DFT results

Calculations on ZrHfGe2Si2 (#5) with GGA-PBE yield a ΔE_f of -0.50 eV atom⁻¹.
With PBE+D3, we obtain for GaAlP2 (#115) a volume of 20.6 Å³ per atom.
Calculations on Ru3Co2Ga5 (#166) (+3% biaxial strain in the (0001) plane, other dimensions held) with GGA-PBE (remark: doubtful) yield a density of states N(E) averaged over approximately E_F ± 0.2 eV of 0.639 states/eV per atom.
Calculations on Na2O (#225) (+2.4% uniaxial strain along [111]) with r²SCAN yield a volume of 14.0 Å³ per atom. As measured, unstrained Na2O (Fm-3m) has a volume of 14.25 Å³/atom (diffraction).
Calculations on NiPd (#164) with GGA-PBE yield a net magnetic moment μ of 0.51 μB/atom.
Calculations on Mg2GeSiN4 (Pc) (+1.5% uniaxial strain along [100]) with PBE0 yield a calculated bandgap of 5.77 eV.
Calculations on Sn3Bi2 (#164) with RPBE (remark: doubtful) yield a density of states N(E) averaged over approximately E_F ± 0.2 eV of 0.448 states/eV per atom.
With GGA-PBE, we obtain for TiSiC2 (#156) (+1.2% biaxial strain in the (0001) plane) a strain perpendicular to the (0001) plane of -1.396 %.
Calculations on ZrSn3S6Se2 (#8) with MACE-MPA-0 (machine-learned potential) yield a Voigt–Reuss–Hill shear modulus of 19.96 GPa and a VRH Young's modulus of 49.61 GPa.
Calculations on AlSb with optB86b-vdW yield a calculated bandgap of 1.24 eV. Experiment gives it a band gap of 1.6 eV (300 K).
Calculations on CuAu-ordered Ga2PAs (#115) with DFT-LDA yield a volume of 20.8 Å³ per atom.
Calculations on MgCoGeO4 (#74) (-0.5% biaxial strain in the (010) plane) with DFT-LDA yield a maximum local spin moment of 2.478 μ_B.
Calculations on Sr2TiIrO6 (#127) with GGA-PBE yield a ΔE_f of -2.38 eV atom⁻¹.
Calculations on W3MoS8 (#44) (-4.5% uniaxial strain along [100]) with GFN1-xTB (tight binding) yield a calculated bandgap of 1.66 eV. Experimentally, Mo0.25W0.75S2 (alloy, P63/mmc) has a band gap of 2.27 eV (1 layer, 300 K, scanning tunnelling spectroscopy).
With rVV10, we obtain for AlBN2 (#25) (at 4.5 GPa) a volume of 10.3 Å³ per atom.
Calculations on YBaCuCrO5 (#99) with SCAN yield a net magnetic moment μ of 0.32 μB/atom.